Computed values

La4CuGaO8 (C2/m) was studied in DFT (PBEsol), where its volumetric mass density equals 7.044 g/cc, its mean nearest-neighbour (NN) spacing equals 2.123 Å, its lattice parameter a equals 12.49 Å, its b-axis length equals 5.385 Å, its lattice parameter c equals 5.724 Å and its lattice parameter β (conventional cell) equals 90.66 degrees. In4GaAlP6 (Pm) (-3% axial strain in the [100] direction) was studied in DFT-LDA, where its calculated minimum direct band gap equals 0.721 eV. Within MACE-MPA-0 (machine-learned potential), 1T-TiTe2 (P-3m1) (remark: without LO-TO splitting) is found to have a highest phonon wavenumber at q = 0 (without LO–TO splitting) of 243 cm⁻¹. Ta3Ti2WN6 (P3) ((0001) plane strained biaxially by +1.2%) was studied in rSCAN, where its electronic DOS in a window of about ±0.4 eV centered on the Fermi energy equals 0.138 states/eV per atom. Within DFT (PBE), MoSTe (R3m) (at 2 GPa) is found to have a calculated minimum direct band gap of 1.572 eV. Within MACE-MPA-0 (machine-learned potential), Ca4PSbO (Cmcm) (ordered Amm2 structure with 78% unlike-atom pairs) is found to have an enthalpy of formation of -1.67 eV per atom. Within PET-OMat-S (machine-learned potential), CoNi3B2 (Fmm2) is found to have a lowest ω_opt(Γ) (< 0 if imaginary) of 132.6 cm⁻¹. Within r2SCAN meta-GGA, Nb3VCN3 (Pmm2) is found to have an electronic DOS in a window of about ±0.2 eV centered on the Fermi energy of 0.511 states/eV per atom. Within r2SCAN meta-GGA, ZrN (P6_3/mmc) (+0.5% axial strain in the [0001] direction) is found to have a volume of 12.6 A^3/atom. Experimentally, unstrained ZrN (Fm-3m) has a volume of 11.99 Å³/atom (diffraction). Within DFT-LDA, Mg2Co3Ni3C2 (P-4m2) is found to have a volume of 10.3 A^3/atom. Within WC, lepidocrocite (HFeO2) (Cmcm) (P = 10 GPa) (remark: not the ground state) is found to have a net magnetization of 0.93 μ_B/atom. Within SevenNet-l3i5 (machine-learned potential), diamond-cubic Ge (Fd-3m) is found to have a G_VRH of 26.85 GPa, an E_VRH of 70.11 GPa, an elastic stiffness coefficient c11 of 92.50 GPa, an elastic stiffness coefficient c12 of 43.94 GPa and an elastic stiffness coefficient c44 of 28.71 GPa. In the lab, it shows a shear modulus of 55.3 GPa, a Young's modulus of 131.6 GPa (isotropic aggregate from single-crystal data), a C11 of 129 GPa (diamond), a C12 of 48.3 GPa (single crystal, 298 K, adiabatic) and a C44 of 67.1 GPa (single crystal, 298 K). Within DFT (PBE), MnCoTe2S2 (Pm) ((001) plane strained biaxially by +1.2%) (remark: doubtful) is found to have an electronic DOS in a window of about ±0.2 eV centered on the Fermi energy of 0.676 states/eV per atom, a spin polarization near EF of 20.07 %, a largest atomic spin magnetic moment of 2.447 μ_B, a strain energy of 2.169 meV/atom and a ⟨σ∥⟩ (tension positive) of 1.535 GPa. ordered Si0.5Ge0.5O2 (P2_1/c) (under biaxial strain of +2.25% in the (001) plane, other dimensions fixed) was studied in r2SCAN meta-GGA, where its mean nearest-neighbour (NN) spacing equals 1.796 Å, its shortest O–neighbor distance in the first coordination shell equals 1.779 Å and its maximum distance from O to its first-shell neighbors equals 1.934 Å. Within WC, L12 Fe3Ga (Pm-3m) (-2.4% axial strain in the [001] direction) is found to have a net magnetization of 1.75 μ_B/atom. Within PET-OMat-S (machine-learned potential), Gd3AlGe (Pm-3m) is found to have a lowest ω_opt(Γ) (< 0 if imaginary) of 84.26 cm⁻¹. Within DFT (PBE), Sr2HfPbO6 (P4/mmm) is found to have a lowest ω_opt(Γ) (< 0 if imaginary) of -82.67 cm⁻¹. Within DFT (PBEsol), B2Al4PAs5 (Cm) is found to have a volumetric mass density of 3.877 g/cc, a mean nearest-neighbour (NN) spacing of 2.224 Å, a lattice parameter a of 14.16 Å, a b-axis length of 3.712 Å, a lattice parameter c of 9.034 Å and a lattice parameter β (conventional cell) of 105.1 degrees. Within PET-OMAD-S+D3(BJ) (machine-learned potential), SbInSe2Te (R3m) is found to have an elastic stiffness coefficient c44 of 19.03 GPa and a ν (Hill average) of 0.347. Within PBE+U, CsMnMo2O8 (P-1) is found to have a net magnetization of 0.00 μ_B/atom. chalcopyrite-type ZnSnSb2 (P = 1 GPa) was studied in optB88-vdW, where its lowest ω_opt(Γ) (< 0 if imaginary) equals 45.36 cm⁻¹. antiperovskite CdCNi3 was studied in DFT-LDA, where its electronic DOS in a window of about ±0.2 eV centered on the Fermi energy equals 0.803 states/eV per atom. Sn3Si2C (I-4m2) was studied in DFT-LDA, where its elastic stiffness coefficient c33 equals 122.0 GPa, its elastic stiffness coefficient c44 equals 51.88 GPa, its ν (Hill average) equals 0.275, its empirical Vickers hardness estimate equals 6.339 GPa, its longitudinal wave velocity of the polycrystalline aggregate equals 5.080 km/s and its S-wave velocity of the polycrystalline material equals 2.831 km/s. PdFe (Pm-3m) (P = 7.5 GPa) was studied in SCAN, where its net magnetization equals 1.74 μ_B/atom. When Fe0.5Pd0.5 (alloy, Fm-3m) at ambient pressure is measured, the saturation moment per atom is 1.604 μB. Within DFT-LDA, a 2D sheet of BiInS3 is found to have a mean nearest-neighbour (NN) spacing of 2.618 Å, a vertical height h between the lowest and highest atoms of 6.360 Å, a lattice parameter a of 3.857 Å, a b-axis length of 6.710 Å and a first-shell ⟨d⟩ at the S site of 2.730 Å. CrFeCo4Ge2 (R-3m) ((0001) plane strained biaxially by +2%) was studied in DFT (PBE), where its net magnetization equals 1.24 μ_B/atom. Within DFT (PBE), WMoSi4 (C2/m) is found to have an electronic DOS in a window of about ±0.2 eV centered on the Fermi energy of 0.084 states/eV per atom. MnGaTe2I (P2/m) was studied in r2SCAN meta-GGA, where its largest atomic spin magnetic moment equals 4.389 μ_B. Within DFT-LDA, Sn2S2SeTe (P3m1) (remark: doubtful: it includes the strain energy of another functional's geometry) is found to have an enthalpy of formation of -0.31 eV per atom. SrPbHfTiO6 (Pm) (P = 6 GPa) was studied in r2SCAN meta-GGA (remark: doubtful), where its hole conductivity effective mass (directional harmonic mean) equals 1.604 mₑ. Within MACE-MPA-0 (machine-learned potential), LaIrGe3 (I4mm) ((001) plane strained biaxially by +2%) is found to have a volume of 20.8 A^3/atom. MgZnGe2O6 (R3) (-2.4% uniaxial strain along [11-20]) was studied in DFT (PBEsol), where its lattice parameter c equals 13.90 Å, its volumetric mass density equals 5.622 g/cc, its mean nearest-neighbour (NN) spacing equals 1.891 Å, its shortest Zn–neighbor distance in the first coordination shell equals 1.974 Å, its maximum distance from Zn to its first-shell neighbors equals 1.994 Å and its average Poisson strain equals 0.761 %.